Simulation summary

1. Al5Y intermetallic [P4/mmm, tetragonal]: HSE06 calculated band gap 0.00 eV
2. indium gallium nitride In2GaN3 [P-3m1, trigonal], +1.5% [0001] uniaxial strain: r2SCAN energy relative to the unstrained cell 2.908 meV/atom, uniaxial stress, positive in tension 5.576 GPa
3. LaAgCdAs2 [P3m1], on the lattice of LaAgCdP2: HSE06 calculated band gap 0.94 eV
4. Co2Si (dicobalt silicide) [Fm-3m, cubic]: MS-B86bl energy of formation -0.11 eV/atom; vs observed: Co2Si (Pnma): formation enthalpy = -115 kJ/mol (298 K)
5. molybdenum tungsten nitride Mo3WN2 [Pmm2, orthorhombic], -1% [001] uniaxial strain: PBEsol lowest optical phonon at the zone centre (negative if imaginary) 134.2 cm⁻¹
6. K3VO4 (tripotassium vanadate) [Imm2, orthorhombic]: HISS volume 19.6 Å³/atom; vs observed: K3VO4 (I-42m): volume = 17.82 Å³/atom (diffraction)
7. AlLaCO [P63mc, hexagonal]: HSE12s calculated smallest direct gap 2.288 eV
8. rubidium sodium cerium sulfide RbNa2Ce3S6 [C2/m, monoclinic]: PET-OMat-S (machine-learned potential) volume 27.2 Å³/atom
9. Ti3CuZn2 [P4mm]: PET-OMat-S (machine-learned potential) elastic constant C44 85.72 GPa, Poisson's ratio (Hill average) 0.331, longitudinal speed of sound in a polycrystal 5.046 km/s, transverse speed of sound in a polycrystal 2.539 km/s, elastic Debye temperature 341.5 K
10. SrZrSi2O7 [C2]: r2SCAN hole mass (harmonic mean over directions) 2.696 m_e
11. TaNb2Mo3 [P4/mmm]: HSE06 elastic constant C33 414.8 GPa, elastic constant C44 41.63 GPa, Poisson's ratio (Hill average) 0.374, longitudinal speed of sound in a polycrystal 5.466 km/s, transverse speed of sound in a polycrystal 2.452 km/s, elastic Debye temperature 323.7 K
12. Sc3Ru2Ga intermetallic [P4/mmm, tetragonal]: HSE06 volume 17.1 Å³/atom
13. LiLaSn2O6 [R3]: r2SCAN energy of formation -2.34 eV/atom
14. SnAg2BaS3Se [P1, triclinic]: HSE06 energy of formation -0.89 eV/atom
15. In3GaP2As2 [P3m1]: vdW-DF calculated band gap 0.00 eV
16. TiAl3-type Pt3V, ε_biax = +3% in the (100) plane: r2SCAN (remark: without LO-TO splitting) top optical phonon 179 cm-1
17. cadmium mercury zinc selenide Cd5HgZn2Se8 [P3m1, trigonal]: r2SCAN mean electron mass 0.08 m_e
18. yttrium scandium nitride YSc2N [R-3m, rhombohedral]: PBEsol lattice constant a 3.237 Å, lattice constant c 25.16 Å, density 4.208 g/cm³, mean distance to the nearest neighbour 2.476 Å
19. BaHfN2O8 [C2/m]: WC (remark: doubtful: it includes the strain energy of another functional's geometry) energy of formation -1.38 eV/atom
20. Nb5Cu intermetallic [Cmmm, orthorhombic]: HSE06 energy of formation 0.08 eV/atom
21. LiO (lithium peroxide) [C2/m, monoclinic]: PBE0-1/3 calculated smallest direct gap 6.854 eV; vs observed: LiO (P63/mmc): optical gap = 3.0 eV (powder, 295 K, UV/Vis diffuse reflectance)
22. sodium lithium zirconium selenide NaLi3ZrSe4 [P-43m, cubic]: r2SCAN calculated band gap 3.15 eV
23. Sc2Se3 (scandium(III) selenide) [Immm, orthorhombic], +0.5% [010] uniaxial strain: PBEsol volume 23.5 Å³/atom
24. hafnium zirconium vanadium nitride Hf2ZrVN4 [P4mm, tetragonal]: PBEsol (remark: not the ground state) elastic Debye temperature 564.0 K
25. SnCa2GeP4 [I-4, tetragonal]: r2SCAN mean electron mass 1.19 m_e
26. Ti2NiAg [P4mm]: HSE06 volume 15.1 Å³/atom
27. hafnium tin sulfide HfSnS4 [Cm, monoclinic]: r²SCAN+D3(BJ)+SOC calculated band gap 1.47 eV
28. W2TaNbC4 [Pmmm]: PBEsol energy of formation -0.24 eV/atom
29. Lu3Zr intermetallic [Pm-3m, cubic]: PBEsol lowest optical phonon at the zone centre (negative if imaginary) 93.39 cm⁻¹, electron-phonon coupling constant λ 0.595, electrons' mean free path at 300 K 2.725 nm
30. Zr4CN2 [I4/mmm, tetragonal]: PBEsol phonon-limited resistivity at 300 K 33.4 μΩ cm
31. Mg2Ca2Sr2AsP3 [Cm, monoclinic]: r2SCAN hole mass (harmonic mean over directions) 0.446 m_e, highest zone-centre vibration of the computed cell 343.8 cm⁻¹, energy of mixing from SrCaMgP2 and SrCaMgAs2 in the Cmc21 structure 2.001 meV/atom
32. KSrI3 [Cmcm], at 8 GPa: TASK calculated band gap 4.78 eV